DFT results

Experimentally, WAs2 (C2/m) has a = 9.085, b = 3.318, c = 7.69 Å (powder, X-ray diffraction, on the paper's own axes). According to DFT (r2SCAN), tungsten diarsenide (C2/m) (+1% biaxial strain parallel to (001)) has a unit cell dimension a of 9.162 angstrom, a length of lattice vector b of 3.382 angstrom, a lattice parameter c of 7.685 angstrom, a density of 10.71 g cm⁻³, a mean nearest-neighbor separation of 2.557 angstrom and a d_min(As–first shell) of 2.457 angstrom.

At the hybrid DFT (HSE06) level, zinc-blende Si0.5Ge0.5 (+1.2% biaxial strain parallel to (111)) shows a calculated minimum direct energy gap of 2.282 eV, a strain energy E_s of 3.922 meV per atom and a ⟨σ_∥⟩ (tension positive) of 2.393 GPa.

At the r2SCAN+D4 level, matlockite-type BaClF ([001]–[110] shear strain: +1.2%) (remark: without LO-TO splitting) shows a highest Γ-point phonon frequency of 287 1/cm.

According to vdW-DF, In4NP3 (P3m1) has an atomic volume of 25.3 Å³ per atom.

At the PET-OMAD-S (machine-learned potential) level, ordered In0.2Al0.8Sb (Imm2) (-1.5% biaxial strain parallel to (001)) shows an atomic volume of 29.7 Å³ per atom.

According to DFT-PBEsol, Al3GeLa (I4mm) has an electrical resistivity at 300 K of 21.8 micro-ohm cm.

When unstrained Cr0.25Pt0.75 (Pm-3m) is measured, the saturation moment per atom is 0.63 μB (spontaneous magnetization). According to DFT (r2SCAN), L12 CrPt3 (Pm-3m) (+2.25% biaxial strain parallel to (110)) has a magnetization M of 0.77 Bohr magnetons per atom.

At the vdW-DF3-opt1 level, Bi2CaMg3N6 (P1) shows an E_f of -0.29 eV per atom.

At the mBJ level, LaNaS4Sr2 (P2/m) shows an effective mass of electrons of 0.97 m_e.

According to DFT (LDA), AlO2Pd (P63/mmc) has a density of electronic states g(E) within roughly 0.2 eV on either side of the Fermi level of 0.133 states/eV per atom.

According to hybrid DFT (HSE06), As2GaN2Sb3 (Amm2) has an atomic volume of 19.8 Å³ per atom.

According to r2SCAN+SOC, Al2B2P3Sb (R3m) has a reciprocal of the direction-averaged inverse hole effective mass of 0.294 m_e.